First-principles data

crystal & space group & system & functional & volume per atom [Å³/atom] & experimental value \\
\hline
gallium nitride (GaN) & Cmc21, No. 36 & - & LDA & 11.5 & GaN (P63mc): volume = 11.52 Å³/atom (diffraction) \\
Al5IrTi & P4/mmm, No. 123 & - & mBEEF & 15.9 & - \\
ZnGaScO4 & R3m, No. 160 & +1.5% biaxial strain in the (0001) plane & rVV10 & 12.0 & - \\
ordered GeS1.5Se0.5 & Pm, No. 6 & -1% biaxial strain in the (100) plane & rVV10 & 21.0 & - \\
CdSr4S5 & I4/mmm, No. 139 & - & r²SCAN & 26.2 & - \\
ordered Mg0.25Zn0.75Se & R3m, No. 160 & - & HSE & 23.9 & - \\
RhTiAs & F-43m, No. 216 & +2% uniaxial strain along [111] & HSE & 16.6 & unstrained RhTiAs (Pnma): volume = 14.88 Å³/atom (diffraction) \\
ordered CuIn0.5Al0.5S2 & I-42m, No. 121 & -3% uniaxial strain along [001] & mBEEF & 19.7 & - \\